cubic TaKO$_{3}$, neutral point defect H$_{\mathrm{i}}$, vs. pure elements, 40 atoms/cell; HSE06 (remark: doubtful: it includes the strain energy of another functional's geometry); formation energy E$_{f}$: 1.54 eV
Pd$_{3}$Cu$_{2}$In intermetallic (C2/m, monoclinic), point defect Sn$_{\mathrm{In}}$, substitution level 1/6; HSEsol; mean density of states in a window of roughly ±0.4 eV centred on E$_{F}$: 0.225 states/eV per atom
BaAl$_{2}$Ge$_{2}$ (barium aluminum germanide) (Fmmm, orthorhombic); SOGGA11 (remark: doubtful: it relaxed to a cell whose proportions differ from the given one's by over 8%); atomic volume: 24.9 Å³ per atom; vs experiment: BaAl2Ge2 (I4/mmm): volume 23.56 Å³/atom (diffraction)
ZrTi7Au2Ag2 (I4mm); EAM (force field) (remark: doubtful: it relaxed to a cell whose proportions differ from the given one's by over 8%); shear sound speed (polycrystalline): 1.863 km s⁻¹; Debye temperature Θ$_{D}$ from the average sound velocity: 237.1 K
beta-PtO$_{2}$, (100) surface plane, 6.7-Å-thick slab; r2SCAN+D3(BJ); surface energy: 2.22 J/m2
AlB2-type ScB2 (P6/mmm), V substituting for Sc, 1 in 8; r2SCAN; lattice constant a: 3.116 Å; lattice constant c: 3.463 Å; mean dopant–neighbour distance over the 12 closest atoms: 2.448 Å; relative variation of the volume per atom: -3.394 %
Sr3SiO (Pnma), P substituting for O, 25% P; LDA (remark: doubtful); M$_{tot}$ per cell: 0.001 μ_B; largest local spin magnetic moment μ$_{spin}$: 0.000 μ_B
InAl2P3 (R3), neutral P vacancy (site 4 of 4), 48-atom cell; HSE06; theoretical max. energy gap near E$_{F}$: 1.452 eV; theoretical occupied-unoccupied gap: 0.000 eV; M$_{tot}$ per cell: 1 μ_B; largest local spin magnetic moment μ$_{spin}$: 0.074 μ_B
LaCu$_{2}$InO$_{4}$ (lanthanum copper indium oxide) (P$\bar{3}$m1, trigonal), (11$\bar{2}$0) surface plane, 9.0-Å-thick slab; r2SCAN+rVV10; VBM depth below vacuum: 4.01 eV
Mn3AlB4 (Pmmm), neutral Al vacancy, 32-atom cell; optPBE-vdW; mean density of states in a window of roughly ±0.4 eV centred on E$_{F}$: 0.524 states/eV per atom; spin polarisation near the Fermi level: 13.40 %; M$_{tot}$ per cell: 7.684 μ_B; largest local spin magnetic moment μ$_{spin}$: 1.500 μ_B
TiSnPt$_{2}$S$_{8}$ (titanium tin platinum sulfide) (P2/m, monoclinic), point defect Nb$_{\mathrm{Pt}}$ (site 1 of 2), substitution level 1/4; rVV10; theoretical occupied-unoccupied gap: 0.000 eV
Ge3S2Se (P21/m); HISS; theoretical max. energy gap near E$_{F}$: 1.101 eV; theoretical occupied-unoccupied gap: 1.101 eV